First-principles data

CSi7 [Amm2] by GGA-PBEsol → density of states within about 0.2 eV of the Fermi level 0.110 states/eV per atom
diamond (C), +0.5% equibiaxial strain in (001) by GGA-PBE → volume 5.8 Å³/atom [lab value: unstrained C (Fd-3m): volume = 5.67 Å³/atom (313 K, diffraction)]
K2NiF4-type Sr<sub>2</sub>SnO<sub>4</sub> [I4/mmm], +2% equibiaxial strain in (001) by r²SCAN → electron effective mass 0.37 m_e
Cs2Rb2NCl [Pm] by WC (remark: doubtful: it includes the strain energy of another functional's geometry) → formation energy -0.32 eV/atom
Al<sub>5</sub>B<sub>2</sub>N<sub>7</sub> [R3m] by SCAN (remark: doubtful: it includes the strain energy of another functional's geometry) → formation energy -1.34 eV/atom
tetragonal ZrO<sub>2</sub>, [110] axis strained uniaxially by +1.2% by rigid-ion Morse (force field) (remark: doubtful) → energy relative to the unstrained cell 3.094 meV/atom, uniaxial stress, positive in tension 7.476 GPa
CdHgSe2 [P-4m2], +1% biaxial strain in the (001) plane, other dimensions held by GGA-PBEsol → lowest optical phonon at the zone centre (negative if imaginary) 29.28 cm⁻¹
ordered In<sub>0.5</sub>Al<sub>0.5</sub>N [Pmn2<sub>1</sub>] by GGA-PBE → volume 13.2 Å³/atom
cubic perovskite CaTiO<sub>3</sub> by WC (remark: doubtful) → hole mass (harmonic mean over directions) 1.108 m_e
AlTaO<sub>4</sub> [P-4m2] by r2SCAN+D3(BJ) → volume 9.7 Å³/atom [lab value: AlTaO4 (C2/m): volume = 11.73 Å³/atom (diffraction)]
ordered Cd<sub>0.5</sub>Hg<sub>0.5</sub>Te [P3m1] by Stillinger-Weber (force field) → elastic constant C44 15.42 GPa, Poisson's ratio (Hill average) 0.323, longitudinal speed of sound in a polycrystal 3.060 km/s, transverse speed of sound in a polycrystal 1.566 km/s, elastic Debye temperature 161.5 K
Hg<sub>6</sub>S<sub>2</sub>SeTe<sub>3</sub> [Cm] by Stillinger-Weber (force field) → volume 29.6 Å³/atom
GdZr<sub>2</sub>F<sub>11</sub> [Ibam] by PBE+U → largest spin moment on one atom 6.830 μB
SnGeSi<sub>2</sub>O<sub>8</sub> [Imm2], -1% equibiaxial strain in (010) by rigid-ion Morse (force field) → energy relative to the unstrained cell 3.916 meV/atom, mean in-plane stress, positive in tension -6.689 GPa
AuCuSn2 [P-31m], -1.2% uniaxial strain along [1-100] by PET-OMat-S (machine-learned potential) → volume 21.6 Å³/atom
SnSO4, sheet, -1% biaxial strain in its plane by PET-OMat-S+D3(BJ) (machine-learned potential) → energy relative to the unstrained cell 0.310 meV/atom, mean in-plane stress, positive in tension -0.150 N/m
ZrTiSiGe [Pmmm] by GGA-PBEsol → density of states within about 0.2 eV of the Fermi level 0.526 states/eV per atom, mean Fermi velocity 3.941 10⁵ m/s
ordered CdSe<sub>0.5</sub>Te<sub>0.5</sub> [P3m1], +1.6% equibiaxial strain in (0001) by PBE+D3 (remark: without LO-TO splitting) → highest zone-center phonon 174 cm-1
CdI2-type SnSe<sub>2</sub>, [1-100] axis strained uniaxially by -3% by PBE+D3(BJ) (remark: without LO-TO splitting) → highest zone-center phonon 247 cm-1
K2PtC2 [P-3m1] by SevenNet-0 (machine-learned potential) → elastic constant C44 5.34 GPa, Poisson's ratio (Hill average) 0.305
ordered Sc<sub>0.8</sub>Al<sub>0.2</sub>N [R-3m] by PET-MAD-S 1.6 (machine-learned potential) → elastic constant C44 159.5 GPa, Poisson's ratio (Hill average) 0.191, longitudinal speed of sound in a polycrystal 9.965 km/s, transverse speed of sound in a polycrystal 6.161 km/s, elastic Debye temperature 919.5 K
Sr<sub>2</sub>MnO<sub>4</sub> [I4/mmm], pressure: 6 GPa by GGA-PBE → magnetic moment 0.43 μB/atom
Pb<sub>6</sub>SSe<sub>4</sub>Te [P-6m2] by DFT-LDA → calculated band gap 0.75 eV
TaWRu<sub>3</sub>Co<sub>3</sub> [P4mm], -0.75% equibiaxial strain in (001) by GGA-PBEsol → density of states within about 0.2 eV of the Fermi level 0.861 states/eV per atom, energy relative to the unstrained cell 1.932 meV/atom, mean in-plane stress, positive in tension -3.238 GPa